Calculated properties

1. orthorhombic Sb$_2$Se$_3$ in Pnma, #62, 2D sheet, 2-layer stack: PBEsol+D3(BJ) ionization potential (IP) 5.07 eV [lab value: Sb2Se3 (orthorhombic, Pbnm setting, Pnma): ionisation energy = 5.13 eV ((100) face, XPS valence band edge and secondary electron cut-off)]
2. (0001) HfC surface in P6$_3$/mmc, #194, 9.3 Å thick film: GGA-PBE ionization potential (IP) 3.95 eV
3. (010) Ga$_4$AlPAs$_4$ surface in Cm, #8, 4.0 Å thick film: HSE06@PBE ionization potential (IP) 5.77 eV
4. (110) LiSi$_2$N$_3$ surface in Cmc2$_1$, #36, 4.6 Å thick film: WC ionization potential (IP) 5.19 eV
5. Mg2Ge3O8, (100) film, about 10 Å thick (on the ordered crystal's own axes), with Sn for the outermost Mg: LAK ionization potential (IP) 6.35 eV
6. (001) KSbS$_2$ surface in C2/c, #15, 11.9 Å thick film: HSE06@PBE ionization potential (IP) 5.24 eV
7. (11-20) CuPt-ordered InGaSb$_2$ surface, 4.5 Å thick film: LDA ionization potential (IP) 4.98 eV
8. (110) GaSb surface, 13.0 Å thick film: GGA-PBE ionization potential (IP) 4.34 eV [lab value: ionisation energy = 4.79 eV (single crystal, (110) face, 1x1 surface)]
9. Hf$_3$S$_4$Se$_2$, neutral S antisite on the Se site (S$_{Se}$) (site 1 of 2) in a sheet, 27-atom simulation cell: MS2 ionization potential (IP) 6.30 eV
10. (010) cotunnite-type CaH$_2$ surface, 5.3 Å thick film: GGA-PBE ionization potential (IP) 4.36 eV
11. (100) In$_2$GaSb$_3$ surface in Imm2, #44, 4.5 Å thick film: HSE ionization potential (IP) 5.20 eV
12. W$_3$Se$_5$S, 2D sheet: r²SCAN (remark: doubtful) ionization potential (IP) 5.26 eV
13. HfO2 in Pca21, (100) surface, 5.2 Å film: HSE06@PBE ionization potential (IP) 8.65 eV
14. (001) B1 AgCl surface, 11.2 Å thick film: PBE+D3 ionization potential (IP) 5.61 eV [lab value: AgCl (Fm-3m): ionisation energy = 7.55 eV (UPS)]
15. (100) SnSiO$_4$ surface in P-42$_1$m, #113, 8.9 Å thick film: PW91 ionization potential (IP) 7.68 eV
16. (0001) InGaO$_3$ surface in R-3, #148, 18.8 Å thick film: HSE06@PBE ionization potential (IP) 7.48 eV